Simulation summary

DFT-PBEsol run on corundum-type Mg4O9Ta2, -1% (11-20) biaxial strain finished: average volume per atom = 11 Å³ per atom [expt.: unstrained Mg4O9Ta2 (P-3c1): volume = 10.82 Å³/atom (diffraction)]
evGW0@r2SCAN run on La2Si2O7 [C2/m] finished: calculated smallest valence-to-conduction band gap at the same k-point = 7.575 eV
DFT-r2SCAN run on Ge2Ni7Si2 [#156], at p = 3 GPa finished: a-axis length = 3.872 angstrom, c-axis lattice parameter = 9.771 angstrom, ρ = 8.014 g/cm³, mean NN distance = 2.299 angstrom, shortest Ge–neighbor distance in the first coordination shell = 2.236 angstrom, maximum distance from Ge to its first-shell neighbors = 2.598 angstrom
DFT-HSE06 run on AuMgSb [#216], +2% (001) biaxial strain finished: calculated energy gap = 0.0 eV
DFT-PBEsol run on zincblende CSn [#216] (remark: doubtful) finished: static relative permittivity = 14
DFT-HSE06 run on B2Fe3U [#191], +3% (0001) biaxial strain finished: average volume per atom = 11 Å³ per atom [expt.: unstrained B2Fe3U (P6/mmm): volume = 11.04 Å³/atom (diffraction)]
DFT-r2SCAN run on Cd6LaSc [#123], -1.6% (001) biaxial strain finished: strain component in the direction normal to (001) = 2.229 %
DFT-r2SCAN run on AlAs4In6Sb3 [#160] finished: average volume per atom = 25 Å³ per atom
mBEEF run on Ta4SnC2Te [P-6m2] finished: average volume per atom = 16 Å³ per atom
r2SCAN+D3(BJ) run on Pt3Se10SnZr [#156], +0.8% (0001) biaxial strain finished: electronic DOS in a window of about ±0.4 eV centered on the Fermi energy = 0.152 states/eV per atom, strain energy = 1.482 meV atom⁻¹, mean biaxial stress (tension positive) = 1.298 GPa
DFT-HSE06 run on B2MgTe4 [#87] finished: average volume per atom = 26 Å³ per atom
DFT-PBEsol run on SrNiRuGe2 [I-4m2], +0.8% biaxial strain in the (100) plane finished: calculated energy gap = 0.0 eV
r2SCAN+SOC run on BiCeCu2O2Se2 [#99] finished: electronic DOS in a window of about ±0.2 eV centered on the Fermi energy = 0.712 states/eV per atom, maximum atom-resolved spin moment = 0.850 μ_B, largest magnitude of the atomic orbital moment μ_L = 0.337 μ_B
MACE-MPA-0 (machine-learned potential) run on Hg2ZnSeTe2 [P3m1] finished: heat of formation = -0.3 eV/atom
DFT-PBEsol run on As2O6Pb [#162], at p = 7.5 GPa finished: harmonic mean of the directional hole effective masses = 0.606 m₀
DFT-HSE06 run on Ca2GeSe8SnSr4 [#12], +3.6% [001]/[010] shear strain finished: calculated smallest valence-to-conduction band gap at the same k-point = 2.298 eV
vdW-DF2 run on BaGe2Mn2 [#139], (100)-layered antiferromagnetic order finished: magnetization M = 0.0 μ_B/atom
WC run on Ca2MnO3 [#71], uniaxial strain ε = +3.6% along [010] finished: maximum atom-resolved spin moment = 4.512 μ_B
DFT-PBEsol run on CdSSeSr [#160] finished: modulus of rigidity (Hill average) = 21.68 GPa, isotropic Young's modulus in the Voigt–Reuss–Hill (VRH) scheme = 58.04 GPa, second-order elastic constant C11 = 90.14 GPa, second-order elastic constant C12 = 50.89 GPa, second-order elastic constant C13 = 42.91 GPa
DFT-r2SCAN run on Al4IrNi2Ru [#25], +1.5% (001) biaxial strain finished: maximum distance from Ir to its first-shell neighbors = 3.027 angstrom, strain component in the direction normal to (001) = -1.122 %
PBEsol+SOC run on Ba2CoO6P [#225], FM state finished: magnetization M = 0.4 μ_B/atom
DFT-HSE06 run on La2Ir4GeSi3 [P-4m2] (remark: doubtful) finished: electronic DOS in a window of about ±0.2 eV centered on the Fermi energy = 0.438 states/eV per atom
DFT-PBEsol run on CaMgZr2O6 [Pmn21] finished: calculated energy gap = 4.1 eV
DFT-r2SCAN run on AlGaNb2O8 [#8], +1% [001] uniaxial strain, lateral dimensions fixed finished: calculated smallest valence-to-conduction band gap at the same k-point = 4.231 eV
DFT-PBEsol run on AsBiPt16 [#12] finished: calculated energy gap = 0.0 eV
mBJ run on C10H22 [#2], at p = 1.5 GPa finished: electron band mass = 1.01 m₀
r2SCAN-L run on CdO [#225] finished: electronic DOS in a window of about ±0.2 eV centered on the Fermi energy = 0.182 states/eV per atom, mean Fermi speed = 1.995 10⁵ m/s
vdW-DF2 run on Ag2AlZn5 [#55], +2% (010) biaxial strain finished: electronic DOS in a window of about ±0.4 eV centered on the Fermi energy = 0.288 states/eV per atom
DFT-HSE06 run on NaO7ScV2 [#5] finished: average volume per atom = 14 Å³ per atom
DFT-r2SCAN run on Mn6PdPt [#225] finished: magnetization M = 3.1 μ_B/atom
BLYP run on Cu3PtRuTa [#8], Cm configuration, 42% heteroatomic pairs finished: electronic DOS in a window of about ±0.4 eV centered on the Fermi energy = 0.695 states/eV per atom
PET-OMat-S (machine-learned potential) run on Sc2Cu2Ga [P4/mbm], +2.4% uniaxial strain along [110] finished: average volume per atom = 17 Å³ per atom